DFT results

Crystal; Symmetry; System; Theory; Remark; Result; experiment
TiNbSe2Te2; Pm; -; DFT (PBE); -; "lattice constant a 6.273 Å; lattice constant b 3.604 Å; lattice constant c 7.108 Å; density 5.728 g/cm³; mean distance to the nearest neighbour 2.644 Å; β of the conventional cell 92.38 °"; -
Fe3AlB6O15; R3; -; PBE+U; -; "lattice constant a 12.09 Å; lattice constant c 6.626 Å"; -
ordered W0.5Mo1.5N; Imm2; (100) biaxial strain, ε = -0.8%; DFT (PBE); -; "lattice constant a 4.232 Å; lattice constant b 4.207 Å; lattice constant c 8.170 Å; density 11.41 g/cm³; mean distance to the nearest neighbour 2.106 Å; shortest distance from N to its first shell of neighbours 2.099 Å"; -
CoNi; P4/mmm; -; DFT (PBEsol); -; "lattice constant a 2.443 Å; lattice constant c 10.41 Å; density 9.427 g/cm³; mean distance to the nearest neighbour 2.442 Å; shortest distance from Ni to its first shell of neighbours 2.443 Å; longest distance from Ni to its first shell of neighbours 2.459 Å"; -
Nb2MoVO8; Pm; -; DFT (PBEsol); -; "lattice constant a 4.796 Å; lattice constant b 2.870 Å; lattice constant c 9.597 Å; density 5.792 g/cm³; mean distance to the nearest neighbour 1.966 Å; β of the conventional cell 90.60 °"; -
Sb2SSeTe; R3m; (0001) biaxial strain, ε = +1.5%; PBE+D3(BJ); -; "lattice constant a 4.119 Å; lattice constant c 27.75 Å; density 5.892 g/cm³; mean distance to the nearest neighbour 2.870 Å; shortest distance from S to its first shell of neighbours 2.728 Å; longest distance from S to its first shell of neighbours 2.728 Å"; -
ErNi5Sn; Pnma; -; DFT (PBE); -; "lattice constant a 8.010 Å; lattice constant b 4.837 Å; lattice constant c 10.20 Å"; -
TiRh; P-6m2; -; DFT (PBEsol); doubtful; "lattice constant a 2.857 Å; lattice constant c 4.126 Å"; -
SrPbF4; R-3m; (0001) biaxial strain, ε = -2%; DFT (PBE); -; "lattice constant a 4.113 Å; lattice constant c 20.95 Å; density 6.019 g/cm³; mean distance to the nearest neighbour 2.539 Å; shortest distance from Sr to its first shell of neighbours 2.526 Å; longest distance from Sr to its first shell of neighbours 2.558 Å"; -
KMgSb; P4/nmm; (001) biaxial strain, ε = -3%; DFT-LDA; -; "lattice constant a 4.579 Å; lattice constant c 8.243 Å; density 3.559 g/cm³; mean distance to the nearest neighbour 3.059 Å; shortest distance from K to its first shell of neighbours 3.460 Å; longest distance from K to its first shell of neighbours 3.720 Å"; unstrained KMgSb (P4/nmm): a = 4.812, c = 8.202 Å (diffraction)
BaPdF4; I4/mcm; -; DFT (PBE); -; "lattice constant a 6.281 Å; lattice constant c 11.02 Å; density 4.886 g/cm³; mean distance to the nearest neighbour 2.120 Å; shortest distance from Pd to its first shell of neighbours 2.001 Å; longest distance from Pd to its first shell of neighbours 2.001 Å"; a = 6.12, c = 10.981 Å (KBrF4 type), density = 5.17 g/cm³ (KBrF4 type, pycnometry)
Zn2SSe; P3m1; -; DFT (PBE); -; "lattice constant a 3.948 Å; lattice constant c 6.484 Å; density 4.587 g/cm³; mean distance to the nearest neighbour 2.392 Å"; -